DFT results

NiCuAl3 in P3m1, at 2.5 GPa by PET-OMat-S (machine-learned potential) => volume 14 A^3/atom
F8 Mn3 Ni1 in P-42m by PBEsol => magnetization M 0.2 Bohr magnetons per atom
Cl1 Cs1 F1 Rb1 in P4/mmm by PBE+D3(BJ) (remark: doubtful: it includes the strain energy of another functional's geometry) => enthalpy of formation -2.3 eV per atom
N5 Sc4 Y1 in R-3m, -3% biaxial strain in the (0001) plane by PBEsol => elastic strain energy 32.69 meV/atom, avg. in-plane stress (+ = tension) -15.24 GPa
Ga1 In1 Sb2 in P3m1 by PBE => volume 33 A^3/atom
Ge1 N4 Si2 in Pm, -0.75% biaxial strain in the (100) plane by GFN1-xTB (tight binding) => directionally averaged hole effective mass (harmonic mean) 2.021 mₑ, elastic strain energy 1.240 meV/atom, avg. in-plane stress (+ = tension) -2.257 GPa
NaSn2As2 in R-3m, at 1 GPa by PBE => calculated energy band gap 0.0 eV; vs observed: NaSn2As2 (R-3m) at ambient pressure: band gap = 0 eV (metallic, no gap)
WSSe, sheet, -0.8% biaxial strain in its plane by HSE06@PBE (remark: doubtful) => ionization potential (IP) 5.9 eV